[rev-vdW-DF2] TiOS (P3m1): calculated band-gap energy = 0.55 eV
[PBEsol] Sc2GaAlS6 (R3): calculated band-gap energy = 1.46 eV
[PBEsol] B19 WIr: electronic density of states near the Fermi level (within about 0.2 eV) = 0.611 states/eV per atom, mean Fermi speed = 5.821 10⁵ m/s
[vdW-DF-cx] Cu3In3N2Bi2 (P4mm): electronic density of states near the Fermi level (within about 0.2 eV) = 0.441 states/eV per atom
[PBE] K2Cd2Cl3I3 (P-4m2): enthalpy of formation = -1.19 eV per atom
[PBE] Ta4NbTiC4 (C2/m): average volume per atom = 12.7 Å^3/atom
[LDA] SnGe3Se3Te (Pm), +1.8% [100]/[010] shear strain: calculated band-gap energy = 0.28 eV
[PET-OMat-S (machine-learned potential)] PbMoO3 (Pm-3m), 20 GPa: average volume per atom = 12.3 Å^3/atom
[PBE] Sn3N2P2 (Pm): enthalpy of formation = 0.30 eV per atom
[PBEsol0] Hf3ZrO8 (P-1) (remark: doubtful: it includes the strain energy of another functional's geometry): total energy with respect to the I-42m-ordered phase = -0.060 meV/atom
[r²SCAN+SOC] TaRu2Ag (Fm-3m): electronic density of states near the Fermi level (within about 0.2 eV) = 1.305 states/eV per atom, mean Fermi speed = 2.928 10⁵ m/s
[LAK] ScPb2TaO6 (Pmm2) (remark: doubtful): hole conductivity effective mass (directional harmonic mean) = 0.582 m0
[PET-MAD-S 1.6 (machine-learned potential)] Li2AgSb (Cmcm): lowest zone-center optical phonon frequency (negative if imaginary) = 44.49 cm⁻¹
[PBEsol] InAlPSb (Pmm2), -1% uniaxial strain along [001]: lowest zone-center optical phonon frequency (negative if imaginary) = 61.89 cm⁻¹
[PBEsol] GaInN2 (R-3m), using the ScInN2 cell parameters (remark: doubtful): electronic density of states near the Fermi level (within about 0.2 eV) = 0.051 states/eV per atom
[PBEsol] yttrium niobate (YNbO4) (P-4m2): average volume per atom = 11.3 Å^3/atom; vs measured: YNbO4 (C2/c): volume 12.22 Å³/atom (diffraction)
[PBEsol] Fe6PtNi (P4/mmm), biaxially strained by -1.5% in the (110) plane: magnetization M = 2.11 Bohr magnetons per atom
[GFN1-xTB (tight binding)] SnSi7 (P-43m): shear modulus (VRH average) = 39.37 GPa, modulus of elasticity (Hill average) = 102.3 GPa, elastic stiffness constant C11 = 124.4 GPa, elastic stiffness constant C12 = 65.60 GPa, elastic stiffness constant C44 = 47.89 GPa, Poisson's ratio ν_H in the Hill approximation = 0.300
[GFN1-xTB (tight binding)] Sn3Si4Ge7 (R3m), R3m ordered phase, 29% dissimilar pairs: lowest zone-center optical phonon frequency (negative if imaginary) = 24.40 cm⁻¹
[PBE] hcp ruthenium (P6_3/mmc) (remark: without LO-TO splitting): highest optical phonon frequency at Γ = 252 cm⁻¹
[PBEsol] TaNb7N8 (Fmm2), -3% uniaxial deformation along [001], cell otherwise fixed: average nearest-neighbor distance = 2.183 angstrom, smallest first-neighbour distance of niobium = 2.180 angstrom, maximum distance from Nb to its first-shell neighbors = 2.206 angstrom
[r2SCAN] BaCaTi2O6 (P4/mmm), uniaxial [110] strain of +1.6%: strain energy = 2.656 meV/atom, σ (uniaxial, tension positive) = 4.644 GPa
[PBE] HfV3Si3Ge (Pm): ρ = 6.910 g/cm3, average nearest-neighbor distance = 2.483 angstrom, lattice parameter along the a axis = 4.947 angstrom, b lattice parameter = 3.739 angstrom, lattice parameter c = 6.343 angstrom, conventional unit cell angle β = 91.22 deg
[MS2] copper(II) fluoride (CuF2), atomically thin sheet: magnetization M = 0.33 Bohr magnetons per atom
[PBEsol] HgZnSSe (P3m1): lowest zone-center optical phonon frequency (negative if imaginary) = 34.14 cm⁻¹
[PBE+D3(BJ)] In2GaAs3 (Imm2), biaxially strained by -1% in the (001) plane: average volume per atom = 26.3 Å^3/atom
[r2SCAN] FeSe, sheet, +1% uniaxial strain along a shortest lattice vector (remark: doubtful): electronic density of states near the Fermi level (within about 0.2 eV) = 0.667 states/eV per atom
[r2SCAN] MgZnO2 (P-6m2), uniaxial [0001] strain of -0.8%: calculated direct band gap = 2.580 eV; vs measured: MgZnO2 (alloy, P63mc): band gap 4.5 eV (film)
[rev-vdW-DF2] WSSe (P3m1): electronic density of states near the Fermi level (within about 0.2 eV) = 0.374 states/eV per atom, mean Fermi speed = 3.736 10⁵ m/s, shear modulus (VRH average) = 29.74 GPa, modulus of elasticity (Hill average) = 73.92 GPa, elastic stiffness constant C11 = 167.1 GPa, elastic stiffness constant C12 = -0.24 GPa
[PBE] Hf2Ti2CN (Pm): electronic density of states near the Fermi level (within about 0.2 eV) = 0.561 states/eV per atom
[PBEsol] Rb2SnAs2 (Ibam), using the Cs2SnAs2 cell parameters: hole conductivity effective mass (directional harmonic mean) = 1.188 m0
[r²SCAN+rVV10] hafnium trisulfide (HfS3) (P2_1/m), biaxially strained by +3% in the (001) plane: average volume per atom = 21.2 Å^3/atom